{"compound": "ZrNaK₂OF₅", "space_group": "No. 107", "method": "r2SCAN", "cell volume per atom [Å3/atom]": 15.7}
{"compound": "NiCoCeAs₂", "space_group": "No. 129", "method": "PBEsol", "enthalpy of formation [eV per atom]": -0.86}
{"compound": "CoPt3", "space_group": "Pm-3m", "experiment": "ordered moment = 1.64 μB (L1_2 ordered, for Co, bulk, chemically ordered, polarized neutron scattering)", "method": "PBEsol+SOC", "near-Fermi-level density of states (DOS, window half-width ≈ 0.2 eV) [states/eV per atom]": 1.441, "largest single-site spin moment (m_max) [μB]": 1.902, "maximum absolute m_orb over all atomic sites [μB]": 0.066}
{"compound": "VHfO₄", "space_group": "No. 12", "method": "optB88-vdW", "largest single-site spin moment (m_max) [μB]": 0.939}
{"compound": "rock-salt yttrium nitride", "space_group": "No. 225", "system": "+1.6% biaxial strain in the (110) plane", "method": "SOGGA", "elastic strain energy [meV atom⁻¹]": 8.310, "average in-plane stress (tensile positive) [GPa]": 5.864}
{"compound": "MgGeO3", "space_group": "P4mm", "experiment": "MgGeO3 (C2/c): volume = 10.88 Å³/atom (293 K, diffraction)", "method": "rev-vdW-DF2", "cell volume per atom [Å3/atom]": 11.4}
{"compound": "CaRuFeP2", "space_group": "I-4m2", "method": "PBEsol", "remark": "without LO-TO splitting", "highest-frequency Γ mode without LO–TO splitting [cm⁻¹]": 427}
{"compound": "ZnMnIn₂F₆", "space_group": "No. 225", "method": "r2SCAN", "remark": "without LO-TO splitting", "highest-frequency Γ mode without LO–TO splitting [cm⁻¹]": 472}
{"compound": "Gd₂Si₂O₇ (gadolinium pyrosilicate)", "space_group": "No. 12", "method": "SevenNet-l3i5+D3(BJ) (machine-learned potential)", "remark": "without LO-TO splitting", "highest-frequency Γ mode without LO–TO splitting [cm⁻¹]": 1050}
{"compound": "V₂NbGe", "space_group": "No. 40", "method": "PET-MAD-S 1.6 (machine-learned potential)", "Hill-averaged shear modulus GH [GPa]": 68.98, "Hill-averaged Young's modulus [GPa]": 179.7, "ν (Hill average)": 0.302, "longitudinal acoustic velocity (polycrystalline average) [km s⁻¹]": 5.664, "transverse wave speed cT in a polycrystalline solid [km s⁻¹]": 3.014, "elastic Debye temperature θD [K]": 410.0}
{"compound": "AgH₄WNTe₄", "space_group": "No. 82", "method": "PET-OMAD-S+D3(BJ) (machine-learned potential)", "softest optical mode frequency at q = 0 (negative if unstable) [cm⁻¹]": -185.9}
{"compound": "NiRuMoW", "space_group": "No. 25", "method": "r2SCAN", "near-Fermi-level density of states (DOS, window half-width ≈ 0.2 eV) [states/eV per atom]": 0.922, "average band velocity magnitude at EF [10⁵ m/s]": 3.545}
{"compound": "C₄H₁₆B₅NO₁₁", "space_group": "No. 1", "system": "-0.75% biaxial strain in the (001) plane", "method": "r2SCAN+rVV10", "remark": "doubtful: the cell isn't fully relaxed", "electron effective mass m* [m_e]": 0.71}
{"compound": "Pt₂Ta", "space_group": "No. 71", "method": "BEEF-vdW", "near-Fermi-level density of states (DOS, window half-width ≈ 0.2 eV) [states/eV per atom]": 0.573, "average band velocity magnitude at EF [10⁵ m/s]": 5.591}
{"compound": "4Hb-tantalum disulfide", "space_group": "No. 194", "method": "r2SCAN+rVV10", "near-Fermi-level density of states (DOS, window half-width ≈ 0.4 eV) [states/eV per atom]": 0.504}
{"compound": "Ta3VAu2", "space_group": "P1", "method": "vdW-DF3-opt1", "computed band gap [eV]": 0.00}